formula, symmetry, system, experiment, method, remark, result
TiO2(B), C2/m, -, -, PBE+U, doubtful: it includes the strain energy of another functional's geometry, energy relative to the Pnma structure -29.68 meV/atom
ZnGeO2, Cmc21, at 4.5 GPa, -, rev-vdW-DF2, -, volume 11.4 Å³/atom
sodium octafluoroprotactinate, I4/mmm, -, -, r²SCANh, -, calculated band gap 6.08 eV
layered lithium cobalt dioxide, -, -, bulk modulus 149.2 GPa, DFT-r2SCAN, -, bulk modulus 164 GPa
beta-trisilicon tetranitride, P63/m, +3.6% [1-100] uniaxial strain, -, DFT-r2SCAN, -, "hole mass (harmonic mean over directions) 1.071 m_e; energy relative to the unstrained cell 14.50 meV/atom; uniaxial stress, positive in tension 12.75 GPa"
TiV2RuO6, R3, ε_biax = -0.5% in the (0001) plane, -, DFT-PBEsol, -, "density of states within about 0.2 eV of the Fermi level 0.482 states/eV per atom; spin polarisation near the Fermi level 66.52 %; largest spin moment on one atom 1.665 μB; energy relative to the unstrained cell 0.398 meV/atom; mean in-plane stress, positive in tension -1.097 GPa"
Hf2Ti2CN3, R-3m, -, -, rev-vdW-DF2, -, density of states within about 0.2 eV of the Fermi level 0.317 states/eV per atom
wurtzite cadmium(II) telluride, -, optimized starting from the Cmc2_1 phase, "CdTe (P63mc): band gap 1.47 eV (film, UV-Vis absorption)", PBE0, -, calculated smallest direct gap 2.150 eV; energy relative to the wurtzite structure 0.00 meV/atom
RbAu, Pm-3m, +2.25% biaxial strain in the (001) plane, -, RPBE, -, "energy relative to the unstrained cell 2.534 meV/atom; mean in-plane stress, positive in tension 0.437 GPa"
TaZn2, Fd-3m, -1% [111] uniaxial strain, -, LDA (VWN), -, density of states at the Fermi level 0.388 states/eV per atom
ordered GaP0.5As0.5, P-4m2, -, -, GFN1-xTB (tight binding), -, volume 23.2 Å³/atom
Cd3B2Pb3C2, P-6m2, -, -, DFT (LDA), -, density of states within about 0.2 eV of the Fermi level 0.433 states/eV per atom